compound, symmetry, case, expt., theory, remark, calculated energy gap [eV]
(11-20) Y2CSe surface, R-3m, d_slab = 7.4 Å, -, PBEsol, -, 0.7
ZrSnSe4, C2/m, -, -, LDA, -, 0.0
HfZrO4, P2_1, -, -, PBE, -, 3.8
In2ScGaAl4O12, P1, -, -, HSEsol, -, 4.9
TiSiN2O, P21, -, -, GW (G0W0@PBE), -, 4.2
(10-10) hexagonal ZnSe surface, -, d_slab = 7.0 Å, "bulk ZnSe (wurtzite, P63mc): band gap = 2.8 eV (0 K, direct)", HSE06@PBE, -, 2.9
TiNbRu2, Fm-3m, "(110) surface, 8.9 Å film", -, PBE, -, 0.0
Sb2SeSTe, Pm, -, -, HSE06@PBE, -, 0.5
half-Heusler HfNiSn, F-43m, -, "band gap = 0.49 eV (roughly, above 200 K, from the activation of conduction, on a single crystal)", PBEsol, -, 0.4
inverse Heusler Mn2RuSi, F-43m, "(110) surface, 6.1 Å film", -, PBEsol, doubtful, 0.0
AlCo, P4/mmm, -, "AlCo (Pm-3m): band gap = 0 eV (metallic, no gap)", LDA, -, 0.0
zinc-blende SiGe, -, -, "Si0.5Ge0.5 (alloy, amorphous): optical gap = 1.45 eV (film, hydrogenated a-Si,Ge:H, about 50 at.% Ge, glow discharge, Tauc plot)", HSEsol, -, 1.1
GeTe, -, sheet, -, PBE0@PBE, -, 1.9
B2NP, R3m, -, -, HSE06, -, 1.3
chalcopyrite CuAlSe2, -, -, "band gap = 2.7 eV (chalcopyrite, direct)", HSE03, -, 2.1
In4GaAs2Sb3, R3m, -, -, revPBE+D3(BJ), -, 0.0